DFT results

Crystal  Symmetry  Case  Method  Remark  Result  experiment
Ti2PbCaO5S  No. 38  -  r²SCAN+rVV10  doubtful  effective mass of electrons 0.97 m_0  -
platinum (Pt)  -  (001)-oriented film, about 10 Å thick, with Cu for the outermost Pt  PBE  doubtful  density of states within about 0.2 eV of the Fermi energy 1.244 states/eV per atom  -
NbCr3Ta2C6  No. 47  -  PBEsol  -  average bond length from Cr to its 6 closest atoms 2.154 Å  -
Al3Ga2Sc3N8  No. 6  -  mBJ  -  effective mass of electrons 0.37 m_0  -
PtRuRe2Si2  No. 31  -  PBE  -  density of states within about 0.4 eV of the Fermi energy 0.538 states/eV per atom  -
GaInS2  No. 160  2D sheet, 2 layers  vdW-DF  doubtful  conduction band minimum below the vacuum level 4.78 eV  -
Zr3Ti2Si3  P63/mcm  W substituting for Zr, 1 in 12  PET-OMat-S (machine-learned potential)  -  substitutional energy 1.26 eV  -
rock-salt hafnium nitride  No. 225  hafnium-site scandium (Sc_{Hf}), 1 in 27  PBE  -  cell length a 4.546 Å; avg. dopant–NN distance (6 neighbors) 2.273 Å; lattice volume change on a per-atom basis -0.100 %  -
PbSi4Ge5  I-4m2  -  PBE  -  computed bandgap energy 0.00 eV  -
orthorhombic lithium magnesium nitride  -  -  PBEsol  -  cell length a 7.151 Å; b 3.480 Å; cell length c 4.990 Å  a = 7.159, b = 3.507, c = 5.014 Å (powder, on the paper's own axes)
chromium gallium carbide MAX phase  -  neutral carbon monovacancy (V_{C}), 32-atom cell, from the pure elements  PET-OMat-S (machine-learned potential)  -  E_form 1.09 eV  -
V5S4  No. 87  (110) facet, 6.3 Å film  PBEsol  -  computed bandgap energy 0.00 eV  -